First-principles data

Calculations on ordered Al2Se0.5S2.5 (Cm, monoclinic) with r2SCAN+D3(BJ) yield a ΔEf of -1.25 eV atom⁻¹. With DFT (LDA), we obtain for ordered Mg0.4Cd0.6Se0.2S0.8 (Cm, monoclinic) a ΔEf of -0.96 eV atom⁻¹. Calculations on MgSc2ZrO (P4/mmm, tetragonal) with hybrid DFT (HSE06) yield a ΔEf of -1.19 eV atom⁻¹. With hybrid DFT (HSE06), we obtain for Ba4AsBr4Cl (Immm, orthorhombic) a ΔEf of -2.25 eV atom⁻¹. Calculations on YTiNbIr2 (I-4m2) with r2SCAN+D3(BJ)-ATM yield a ΔEf of -0.79 eV atom⁻¹. Calculations on SrFe2PAs (I4mm, tetragonal) with TM yield a ΔEf of -0.67 eV atom⁻¹. With OFR2, we obtain for ordered Al0.75In0.25P0.5Sb0.5 (Cm, monoclinic) a ΔEf of -0.33 eV atom⁻¹. Calculations on Zr2RuHg (P4/mmm, tetragonal) with PET-MAD-S 1.6 (machine-learned potential) yield a ΔEf of -0.42 eV atom⁻¹. With MACE-MPA-0 (machine-learned potential), we obtain for Nb2V2GeSi (P4mm) a ΔEf of -0.52 eV atom⁻¹. With DFT (PBEsol), we obtain for TlPbTeCl (R3m, rhombohedral) a ΔEf of -0.62 eV atom⁻¹. Calculations on Ir2PdMg3 (Cmmm, orthorhombic) with hybrid DFT (HSE06) yield a ΔEf of -0.54 eV atom⁻¹. With hybrid DFT (HSE06), we obtain for VPtNi (P-6m2) a ΔEf of -0.38 eV atom⁻¹. Calculations on AgCuHgSiS4 (I-4, tetragonal) with hybrid DFT (HSE06) yield a ΔEf of -0.48 eV atom⁻¹. With DFT (LDA), we obtain for Ta2W2O11 (R-3m, rhombohedral) (remark: doubtful: it includes the strain energy of another functional's geometry) a ΔEf of -2.77 eV atom⁻¹. With DFT (PBEsol), we obtain for ordered CdBe2S2.5Se0.5 (R3m, rhombohedral) a ΔEf of -0.80 eV atom⁻¹. Calculations on ordered K0.5Li0.5BeSb (P-3m1, trigonal) with DFT (PBEsol) yield a ΔEf of -0.23 eV atom⁻¹. Calculations on CdHg2ZnTe3S (Cm) with hybrid DFT (HSE06) yield a ΔEf of -0.44 eV atom⁻¹. Calculations on NbPdGe (I4/mmm) with DFT (r2SCAN) yield a ΔEf of -0.44 eV atom⁻¹. With DFT (r2SCAN), we obtain for KNbO3 (Amm2) a ΔEf of -2.83 eV atom⁻¹. Measurements on it find a formation enthalpy of -1336 kJ/mol (orthorhombic perovskite, powder, 298 K, oxide melt solution calorimetry with thermochemical cycle). Calculations on Ga2AlSb2As (Imm2, orthorhombic) with PET-OMat-S (machine-learned potential) yield a ΔEf of -0.21 eV atom⁻¹. Calculations on Sc3Zn2In (P4/mmm, tetragonal) with DFT (r2SCAN) yield a ΔEf of -0.47 eV atom⁻¹. Calculations on Be2Zn (Fd-3m) with hybrid DFT (HSE06) yield a ΔEf of 0.06 eV atom⁻¹. With vdW-DF2, we obtain for ordered Si0.5Ge2.5P4 (Cc, monoclinic) (remark: doubtful: it includes the strain energy of another functional's geometry) a ΔEf of 0.18 eV atom⁻¹. Calculations on CaAl3Au4 (P4/mmm) with BEEF-vdW yield a ΔEf of -0.36 eV atom⁻¹. Calculations on Ti3Nb3Ir2 (Pmm2, orthorhombic) with OFR2 (remark: doubtful: it includes the strain energy of another functional's geometry) yield a ΔEf of -0.55 eV atom⁻¹. Calculations on NbTi3Si2Ge2 (Pm, monoclinic) with hybrid DFT (HSE06) (remark: doubtful: it includes the strain energy of another functional's geometry) yield a ΔEf of -0.66 eV atom⁻¹. With DFT (PBEsol), we obtain for BaBO3 (P1, triclinic) a ΔEf of -2.45 eV atom⁻¹. With MS2, we obtain for AgGa3As2S2 (P-4m2, tetragonal) (remark: doubtful: it includes the strain energy of another functional's geometry) a ΔEf of -0.38 eV atom⁻¹. With hybrid DFT (HSE06), we obtain for NiAlF6 (C2/m, monoclinic) (remark: doubtful: it includes the strain energy of another functional's geometry) a ΔEf of -2.74 eV atom⁻¹. With DFT (LDA), we obtain for K4PdP2S8 (P-1, triclinic) (remark: doubtful: it includes the strain energy of another functional's geometry) a ΔEf of -0.92 eV atom⁻¹. Calculations on Cd2MgS2Te (P3m1, trigonal) with DFT (LDA) yield a ΔEf of -0.78 eV atom⁻¹. Calculations on NaPbSb (P63mc, hexagonal) with PET-MAD-S 1.6+D3(BJ) (machine-learned potential) yield a ΔEf of -0.33 eV atom⁻¹.